{"compound": "AlN", "space_group": "P63/mmc", "system": "-0.75% uniaxial strain along [11-20]", "experiment": "AlN (F-43m): smallest direct gap 5.93 eV (film, spectroscopic ellipsometry)", "method": "PBEsol+D3", "calculated smallest direct gap [eV]": 5.161}
{"compound": "Cd3S2Se", "space_group": "P3m1, No. 156", "method": "DFT (PBEsol)", "calculated smallest direct gap [eV]": 0.636}
{"compound": "wurtzite AlSb", "experiment": "AlSb (F-43m): smallest direct gap 2.3 eV", "method": "DFT-LDA", "calculated smallest direct gap [eV]": 0.916}
{"compound": "HfSiO4", "space_group": "F-43m, No. 216", "method": "PBE0", "calculated smallest direct gap [eV]": 7.103}